Simulation summary

[revTPSS] Ta3PtN [Pm-3m, #221], on the lattice of V3PtN: near-Fermi-level density of states (DOS, window half-width ≈ 0.2 eV) = 0.570 states/eV per atom
[HISS+SOC] NbMo2Se2Te4 [P3m1, #156], -4.5% biaxial strain in the (0001) plane: near-Fermi-level density of states (DOS, window half-width ≈ 0.2 eV) = 0.373 states/eV per atom
[optB88-vdW] Hf3Se2 [I4/mmm, #139], +1.5% uniaxial strain along [110]: near-Fermi-level density of states (DOS, window half-width ≈ 0.2 eV) = 0.331 states/eV per atom
[rVV10] VSnS2Se2 [Pm, #6], at 6 GPa: near-Fermi-level density of states (DOS, window half-width ≈ 0.2 eV) = 0.515 states/eV per atom, spin polarization around the Fermi energy = 39.86 %, maximum local spin moment = 0.715 μB
[PBEsol] Fe2Co3Ge [P-3m1, #164], -2% uniaxial strain along [0001]: near-Fermi-level density of states (DOS, window half-width ≈ 0.2 eV) = 0.858 states/eV per atom, spin polarization around the Fermi energy = -54.70 %, maximum local spin moment = 2.751 μB, total energy per atom referenced to zero strain = 4.857 meV per atom, longitudinal stress in uniaxial tension (+) or compression (−) = -6.926 GPa
[WC] MnCoPtNi [Pmmm, #47], -1.5% biaxial strain in the (001) plane: near-Fermi-level density of states (DOS, window half-width ≈ 0.2 eV) = 1.366 states/eV per atom, Fermi-surface average of v_F = 2.444 10⁵ m/s, spin polarization around the Fermi energy = 4.62 %, maximum local spin moment = 3.136 μB
[HSE06] TiZrMo2Si2 [I4mm, #107], on the lattice of TiZrTa2Si2: near-Fermi-level density of states (DOS, window half-width ≈ 0.2 eV) = 0.413 states/eV per atom
[WC] Ti2V2Ir [I4/mmm, #139]: near-Fermi-level density of states (DOS, window half-width ≈ 0.2 eV) = 1.013 states/eV per atom
[r2SCAN+D3(BJ)] TiPt2Se4Te2 [P-3m1, #164], -1% uniaxial strain along [11-20]: near-Fermi-level density of states (DOS, window half-width ≈ 0.2 eV) = 0.294 states/eV per atom, spin polarization around the Fermi energy = 61.94 %, maximum local spin moment = 0.265 μB, total energy per atom referenced to zero strain = 0.748 meV per atom, longitudinal stress in uniaxial tension (+) or compression (−) = -1.066 GPa
[HSE06] CrMoSi3C5 [R3m]: near-Fermi-level density of states (DOS, window half-width ≈ 0.2 eV) = 0.093 states/eV per atom, spin polarization around the Fermi energy = 12.36 %, maximum local spin moment = 2.143 μB
[HSE06] NbRu2 [P-6m2, #187]: near-Fermi-level density of states (DOS, window half-width ≈ 0.2 eV) = 0.740 states/eV per atom
[optB88-vdW] Sn3SiGe4 [Amm2], +0.5% biaxial strain in the (100) plane: near-Fermi-level density of states (DOS, window half-width ≈ 0.2 eV) = 0.086 states/eV per atom
[MS2] Zr2NbC2N [P-3m1]: near-Fermi-level density of states (DOS, window half-width ≈ 0.2 eV) = 0.228 states/eV per atom
[v2-sregTM] titanium nitride [P-62m, #189]: near-Fermi-level density of states (DOS, window half-width ≈ 0.2 eV) = 0.872 states/eV per atom
[HSE06] La2NiZnSi2 [Pmm2], on the lattice of Y2NiZnSi2: near-Fermi-level density of states (DOS, window half-width ≈ 0.2 eV) = 0.447 states/eV per atom
[AM05] LaZn4Si3 [P4/mmm, #123]: near-Fermi-level density of states (DOS, window half-width ≈ 0.2 eV) = 0.237 states/eV per atom
[TM] Ti4C5 [I4/m, #87]: near-Fermi-level density of states (DOS, window half-width ≈ 0.2 eV) = 0.381 states/eV per atom
[r²SCAN] LaAgCuZn3 [P-6m2, #187]: near-Fermi-level density of states (DOS, window half-width ≈ 0.2 eV) = 0.487 states/eV per atom, unscreened plasma energy averaged over polarisation directions = 5.087 eV, ab-plane unscreened plasma frequency = 4.936 eV, c-axis unscreened plasma energy = 5.376 eV, bulk resistivity × MFP, directional mean = 12.45 10⁻¹⁶ Ω m², resistivity–mean free path product in the basal plane = 12.70 10⁻¹⁶ Ω m²
[vdW-DF2] Sc3Zn2Sn [P4/mmm, #123]: near-Fermi-level density of states (DOS, window half-width ≈ 0.2 eV) = 0.708 states/eV per atom
[HSEsol] rock-salt ZrC [Fm-3m], -1% uniaxial strain along [111]: near-Fermi-level density of states (DOS, window half-width ≈ 0.2 eV) = 0.106 states/eV per atom, total energy per atom referenced to zero strain = 1.726 meV per atom, longitudinal stress in uniaxial tension (+) or compression (−) = -4.314 GPa
[r²SCAN] HfPdGe [P-6m2]: near-Fermi-level density of states (DOS, window half-width ≈ 0.2 eV) = 0.335 states/eV per atom, Fermi-surface average of v_F = 6.089 10⁵ m/s, unscreened plasma energy averaged over polarisation directions = 4.579 eV, ab-plane unscreened plasma frequency = 3.590 eV, c-axis unscreened plasma energy = 6.093 eV, bulk resistivity × MFP, directional mean = 15.68 10⁻¹⁶ Ω m²
[LDA] WMo2 [P4/mmm], on the lattice of TaMo2: near-Fermi-level density of states (DOS, window half-width ≈ 0.2 eV) = 0.557 states/eV per atom
[r2SCAN+SOC] BaCdSn [Imm2, #44]: near-Fermi-level density of states (DOS, window half-width ≈ 0.2 eV) = 0.185 states/eV per atom
[r2SCAN+rVV10+SOC] HfCuGa [P-6m2, #187]: near-Fermi-level density of states (DOS, window half-width ≈ 0.2 eV) = 0.238 states/eV per atom
[r2SCAN+rVV10] fcc iridium [Fm-3m, #225], +1.6% uniaxial strain along [110], other dimensions held: near-Fermi-level density of states (DOS, window half-width ≈ 0.2 eV) = 0.911 states/eV per atom, Fermi-surface average of v_F = 7.882 10⁵ m/s, unscreened plasma energy averaged over polarisation directions = 10.59 eV, bulk resistivity × MFP, directional mean = 3.756 10⁻¹⁶ Ω m², total energy per atom referenced to zero strain = 7.744 meV per atom, longitudinal stress in uniaxial tension (+) or compression (−) = 10.82 GPa [measured: Ir (Fm-3m): product of resistivity and mean free path = 3.8 10⁻¹⁶ Ω m² (film, 295 K, by Fuchs' model, Fuchs-Sondheimer fit of resistivity against thickness)]
[r2SCAN+rVV10] B2 VRu [Pm-3m], -1.5% biaxial strain in the (110) plane: near-Fermi-level density of states (DOS, window half-width ≈ 0.2 eV) = 1.478 states/eV per atom, Fermi-surface average of v_F = 3.224 10⁵ m/s, total energy per atom referenced to zero strain = 7.685 meV per atom, average in-plane stress (tensile positive) = -6.128 GPa
[PBEsol] V3Rh5 [Amm2] (remark: doubtful: the average over energy may be far from the value at the Fermi level itself, and can even change the other way): near-Fermi-level density of states (DOS, window half-width ≈ 0.2 eV) = 0.982 states/eV per atom
[r²SCAN] Rb2NaCaF6 [Fm-3m, #225], at 9 GPa (remark: doubtful: a missing or small moment may come from starting with too little spin, or none): near-Fermi-level density of states (DOS, window half-width ≈ 0.2 eV) = 1.804 states/eV per atom
[vdW-DF3-opt2] NiSi [Pmmn], +1.12% shear strain between [001] and [010]: near-Fermi-level density of states (DOS, window half-width ≈ 0.2 eV) = 0.276 states/eV per atom, Fermi-surface average of v_F = 5.883 10⁵ m/s
[PBEsol+SOC] Sc2BiSe [R-3m, #166]: near-Fermi-level density of states (DOS, window half-width ≈ 0.2 eV) = 0.544 states/eV per atom, Fermi-surface average of v_F = 4.240 10⁵ m/s
[LDA] WVSe2Te2 [P3m1, #156]: near-Fermi-level density of states (DOS, window half-width ≈ 0.2 eV) = 0.328 states/eV per atom, spin polarization around the Fermi energy = -23.55 %, maximum local spin moment = 0.734 μB
[AM05] In4PNSb2 [Amm2, #38]: near-Fermi-level density of states (DOS, window half-width ≈ 0.2 eV) = 0.306 states/eV per atom